DFT results

1. Ta4AuC2As [P-6m2, #187]: DFT (PBEsol) theoretical electronic band gap 0.00 eV
2. CsKZn2As2 [P-3m1, #164], (11-20) slab, t_film = 10.5 Å: HSE12 theoretical electronic band gap 1.80 eV
3. RhAsTe [P2_13, #198], (001) slab, t_film = 15.4 Å: HSEsol theoretical electronic band gap 0.57 eV
4. TaCo4Ga3 [I4/mmm, #139]: DFT (r2SCAN) theoretical electronic band gap 0.00 eV
5. BaPbTi2O6 [Pmm2, #25]: OFR2 theoretical electronic band gap 2.27 eV
6. ordered Hf0.5Ti0.5Ge2 [C2/m, #12], (110) slab, t_film = 5.9 Å: optB88-vdW theoretical electronic band gap 0.00 eV
7. BaPdP [I4_1md, #109], (100) slab, t_film = 8.7 Å: hybrid DFT (HSE06) theoretical electronic band gap 0.00 eV
8. scrutinyite-type SnO2: DFT (r2SCAN) theoretical electronic band gap 2.04 eV; vs experimental value: SnO2 (Pbcn): band gap 3.74 eV (film, optical transmission)